Simulation summary

HSE06 gives SrNiCu2 in R3m (remark: without LO-TO splitting) a top optical phonon of 236 cm-1.
GGA-PBEsol gives CuTe2Y in P3m1, no. 156 (remark: without LO-TO splitting) a top optical phonon of 184 cm-1.
HISS gives GaRhRuTa in F-43m, no. 216 (same cell size and shape as ZrRuRhGa) (remark: without LO-TO splitting) a top optical phonon of 176 cm-1.
r²SCAN predicts that S2Si in Pnnm, no. 58 (remark: without LO-TO splitting) has a top optical phonon of 534 cm-1. In experiments on S2Si (bulk chain structure of edge-sharing tetrahedra, Ibam), the highest zone-centre phonon is 630 cm⁻¹ (Raman).